crystal	space group	system	experiment	theory	volume [Å³ per atom]
HfO6TaTi	Imm2	-	-	SevenNet-0 (machine-learned potential)	10.3
rock salt hafnium nitride	Fm-3m	(111)-plane biaxial strain: +3.6%	unstrained HfN (Fm-3m): volume = 11.53 Å³/atom (diffraction)	PET-OMat-S (machine-learned potential)	12.1
Hf3N6Nb2Ti	P-3m1	-	-	WC	10.9
AlBN2	R3m	-0.5% biaxial strain in the (0001) plane	-	PET-MAD-S 1.6 (machine-learned potential)	8.1